{"compound": "Ge2SbGaTe5", "space_group": "P3m1", "method": "rev-vdW-DF2", "formation enthalpy [eV per atom]": -0.12}
{"compound": "RuFe2Pd", "space_group": "P4/mmm", "system": "at 8 gigapascals", "method": "r²SCAN", "remark": "doubtful", "density of electronic states g(E) within roughly 0.4 eV on either side of the Fermi level [states/eV per atom]": 0.709, "largest atomic spin magnetic moment [Bohr magnetons]": 3.359}
{"compound": "PtCu2", "space_group": "Fm-3m", "method": "PBEsol", "remark": "doubtful", "density of electronic states g(E) within roughly 0.2 eV on either side of the Fermi level [states/eV per atom]": 0.410, "mean carrier speed at the Fermi energy [10⁵ m/s]": 3.032}
{"compound": "InAlSn4O2", "space_group": "P-6m2", "method": "r²SCAN", "V/N [Å^3/atom]": 22.7}
{"compound": "moganite (silica)", "space_group": "C2/c", "method": "non-SCC DFTB (tight binding)", "V/N [Å^3/atom]": 12.6, "measured": "volume 12.67 Å³/atom (298 K, diffraction)"}
{"compound": "Al2Co", "space_group": "I4/mmm", "method": "PBE", "free-carrier plasma energy in the c direction [eV]": 2.821, "direction-averaged ρλ [10⁻¹⁶ Ω m²]": 14.99, "basal-plane resistivity scaling figure of merit (ρ_0λ) [10⁻¹⁶ Ω m²]": 13.07, "ρ_0λ along c [10⁻¹⁶ Ω m²]": 21.22, "polycrystalline Poisson's ratio ν (Hill average)": 0.303}
{"compound": "ZnCdSn2O6", "space_group": "R3", "method": "HSE06@PBE", "calculated electronic band gap [eV]": 2.69}
{"compound": "In10GaSn", "space_group": "C2", "system": "(001) biaxial strain, ε = +2.4%", "method": "PBE", "density of electronic states g(E) within roughly 0.4 eV on either side of the Fermi level [states/eV per atom]": 0.501, "average in-plane normal stress (+ tensile, − compressive) [GPa]": 0.239}
{"compound": "Au4PbSnP4", "space_group": "Amm2", "system": "-0.75% biaxial strain in the (001) plane", "method": "PBE", "length of lattice vector a [Å]": 11.23, "lattice parameter b [Å]": 3.258, "length of lattice vector c [Å]": 11.55, "volumetric mass density [g/cm^3]": 9.720, "average distance from each atom to its closest neighbor [Å]": 2.405, "shortest Pb nearest-neighbour distance [Å]": 2.926}
{"compound": "Sc4CN3", "space_group": "Pm-3m", "method": "PBEsol", "density of electronic states g(E) within roughly 0.2 eV on either side of the Fermi level [states/eV per atom]": 0.235, "G_Hill [GPa]": 142.0, "Hill Young's modulus E_H [GPa]": 344.3, "elastic stiffness coefficient c11 [GPa]": 390.7, "elastic stiffness coefficient c12 [GPa]": 103.5, "elastic stiffness coefficient c44 [GPa]": 141.0}
{"compound": "rutile WO2", "space_group": "P42/mnm", "method": "PBE", "formation enthalpy [eV per atom]": -1.90, "measured": "WO2 (P21/c): formation enthalpy -589.9 kJ/mol"}
{"compound": "SnGe4Si", "space_group": "P3m1", "method": "r²SCAN", "remark": "doubtful: it includes the strain energy of another functional's geometry", "formation enthalpy [eV per atom]": 0.07}